Computed values

Task: estimate the PBEsol result for Ni2ZnO4 (I41/a).
Answer: atomic volume 10 Å³ per atom

Q: What does PBE give for AgCu3O2 (R-3m)?
A: The atomic volume is 15 Å³ per atom.

Q: What does MACE-MPA-0 (machine-learned potential) give for ordered CsPbCl1.5Br1.5 (Pmmm)?
A: The atomic volume is 41 Å³ per atom.

Q: What does LDA give for fcc Ir (Fm-3m)?
A: The atomic volume is 14 Å³ per atom.
Experiment gives it a volume of 14.15 Å³/atom (diffraction).

Task: estimate the PBE result for NiIrGeSi (Pmm2).
Answer: atomic volume 14 Å³ per atom

Task: estimate the PET-OMAD-S (machine-learned potential) result for Sc2CuGeN4 (P-6m2).
Answer: atomic volume 12 Å³ per atom

Q: What does PBE give for TiMo2SnS8 (C2/m)?
A: The atomic volume is 21 Å³ per atom.

Q: What does PBE+D3(BJ) give for the molybdenum rhenium sulfide MoReS4 (Pm)?
A: The atomic volume is 17 Å³ per atom.

Q: What does PBEsol give for intermetallic PtPd2Ni (R3m)?
A: The atomic volume is 14 Å³ per atom.

Q: What does PBE+D3(BJ) give for CdCl2-type CdBr2 (R-3m)?
A: The atomic volume is 29 Å³ per atom.

Q: What does PBEsol give for the indium gallium aluminum nitride InGaAlN3 (Cm)?
A: The atomic volume is 12 Å³ per atom.

Q: What does PBEsol give for NiAs-type nickel bismuthide (P6_3/mmc)?
A: The atomic volume is 19 Å³ per atom.